Computed values

crystal  space group  case  theory  volume [A^3/atom]  measured
HAsTe3  R-3  -  DFT-LDA  23.0  -
FeSi-type cobalt monosilicide  -  -  GFN1-xTB (tight binding)  11.5  -
orthorhombic lithium carbide LiC  Immm, #71  -  AM05  11.7  volume 11.99 Å³/atom (diffraction)
4H-zinc sulfide  -  initial space group P63mc  DFT (PBE)  20.5  volume 19.81 Å³/atom (4-layer polytype, diffraction)